Simulation summary

CuAl2-type Pb$_2$Au; PBE+D3(BJ); density of states within about 0.2 eV of the Fermi level 0.361 states/eV per atom
β-NiZn (Pm-3m); r2SCAN; volume 11.6 Å³/atom; vs measured: volume = 12.30 Å³/atom (diffraction)
IrCo3 (Pm-3m), on the lattice of TaCo3; PBEsol; lowest optical phonon at the zone centre (negative if imaginary) 139.5 cm⁻¹
PtSn$_4$ (Ccce, #68); PBEsol; volume 23.4 Å³/atom; vs measured: volume = 23.39 Å³/atom (diffraction)
SnS$_2$ (tin disulfide), two-dimensional crystal, isotropic in-plane strain of +4%; PBEsol; ionization energy 6.99 eV
SnAsSe, sheet, on the lattice of GeAsSe; PBEsol; ionization energy 5.04 eV
CoNi$_2$Cu$_3$ (Pmmm, #47), uniaxial strain ∥ [010]: -3%; PBE; lattice constant a 2.558 Å; lattice constant b 3.428 Å; lattice constant c 7.766 Å; density 8.948 g/cm³; mean distance to the nearest neighbour 2.492 Å; shortest distance from Cu to its first shell of neighbours 2.515 Å
w-BN (P63mc); GW (G0W0 from PBE); calculated band gap 6.75 eV; vs measured: BN (h-BN, P63/mmc): band gap = 5.97 eV (approximate)
rhombohedral LaGaO3 (R-3c); SevenNet-l3i5 (machine-learned potential); volume 12.2 Å³/atom; vs measured: volume = 11.91 Å³/atom (diffraction)
Co$_2$PtNi$_2$ (R3m, #160); PBEsol; volume 11.6 Å³/atom
BaTiO3 (Amm2); PBE+U; volume 13.3 Å³/atom; vs measured: volume = 12.85 Å³/atom (diffraction)
NiCuAl (I4mm, #107), under biaxial strain of +2% in the (100) plane, other dimensions fixed; LDA (VWN); calculated band gap 0.00 eV
Y$_2$O$_3$ (yttrium oxide) (P2$_1$/m, #11), biaxial ε$_∥$ = -0.75%, (010) plane; r2SCAN; mean electron mass 0.97 m_e
ZrTi3O8 (P-4m2), +1.2% biaxial strain in the (001) plane; r2SCAN; calculated band gap 2.32 eV
CuPdSn (I4/mmm, #139); PBEsol; calculated band gap 0.00 eV
YCrO3 (R-3c), -1.5% biaxial strain in the (0001) plane; PBE; volume 10.9 Å³/atom
TaTiSi$_2$ (R-3m, #166); PBEsol; density 7.282 g/cm³; mean distance to the nearest neighbour 2.522 Å; lattice constant a 3.562 Å; lattice constant c 17.75 Å; mean distance from the Ti site to its 6 nearest neighbours 2.512 Å
SnGeSi$_2$O$_8$ (Pmmm, #47), biaxial ε$_∥$ = +1%, (001) plane; PET-MAD-S 1.6 (machine-learned potential); volume 9.5 Å³/atom
Ca2SnO4 (Pbam); PBE; lattice constant a 5.793 Å; lattice constant b 9.825 Å; lattice constant c 3.303 Å; density 4.644 g/cm³; mean distance to the nearest neighbour 2.179 Å; shortest distance from Sn to its first shell of neighbours 2.056 Å; vs measured: a = 5.75, b = 9.699, c = 3.266 Å (orthorhombic Pb2PtO4-type, powder XRD, on the paper's own axes)
OsP$_2$ (osmium diphosphide) (Pnnm, #58), at the lattice parameters of OsAs$_2$; PBE (remark: without LO-TO splitting); top optical phonon 419 cm-1
Cd$_2$SeTe (R3m, #160), biaxial ε$_∥$ = -2%, (0001) plane; PBE; volume 32.1 Å³/atom
SrCaPI (P4/mmm, #123); PBEsol; lowest optical phonon at the zone centre (negative if imaginary) -28.24 cm⁻¹
Ba$_4$Ti$_3$O$_{10}$ (Cmce, #64), uniaxial strain ∥ [010]: -1.2%; rigid-ion Morse (force field) (remark: doubtful); energy relative to the unstrained cell 1.329 meV/atom; uniaxial stress, positive in tension -2.586 GPa
Ga$_2$AlP$_3$ (I-4m2, #119), under biaxial strain of +1.5% in the (001) plane, other dimensions fixed; PBEsol; energy relative to the unstrained cell 5.070 meV/atom; mean in-plane stress, positive in tension 2.737 GPa